First-principles data

TaF4 (I4/mmm), -3% biaxial strain in the (001) plane
functional: HSE06+D3(BJ)
volume per atom: 12.6 Å3/atom

MgZn6O7 (magnesium zinc oxide) (R3m)
functional: PET-OMat-S (machine-learned potential)
B0: 126 GPa

LaSiGe (P6/mmm)
functional: HSE
DOS within ~0.2 eV of EF: 0.543 states/eV per atom

RuTiAl intermetallic (I4mm), +6.75% [110]/[001] shear strain
functional: GGA-PBEsol
magnetic moment: 0.00 μ_B/atom

LiBiF6 (lithium bismuth fluoride) (P312)
functional: LDA
volume per atom: 11.9 Å3/atom
experiment: LiBiF6 (R-3): volume 13.55 Å³/atom (diffraction)

MgLu2Ag intermetallic (Fm-3m)
functional: r²SCAN
DOS within ~0.2 eV of EF: 0.690 states/eV per atom
average band velocity magnitude at EF: 4.847 10⁵ m/s
direction-averaged Drude plasma frequency: 4.783 eV
direction-averaged ρλ: 11.68 10⁻¹⁶ Ω m²

BSiPN4 (R3)
functional: GGA-PBEsol
C13: 112.0 GPa
C33: 355.0 GPa
C44: 34.99 GPa
Hill-averaged Poisson ratio: 0.324
longitudinal wave velocity of the polycrystalline aggregate: 11.41 km s⁻¹
S-wave velocity of the polycrystalline material: 5.816 km s⁻¹

HgK2Br3Cl (Cm)
functional: GGA-PBEsol
conduction-band effective mass: 0.35 m_0

rhombohedral perovskite CsGeCl3
functional: TPSS
volume per atom: 34.2 Å3/atom

ordered Ba0.25Ca0.75Te (Pm-3m)
functional: PBEsol+D3
B0: 40 GPa

SnSi2 (tin silicide) (I-4m2), ε_biax = +2% in the (001) plane, all other strains zero
functional: evGW0@r2SCAN
calculated bandgap energy: 0.71 eV

CoBaSiO6 (P312), same cell size and shape as BaIrSiO6
functional: LDA
magnetic moment: 0.28 μ_B/atom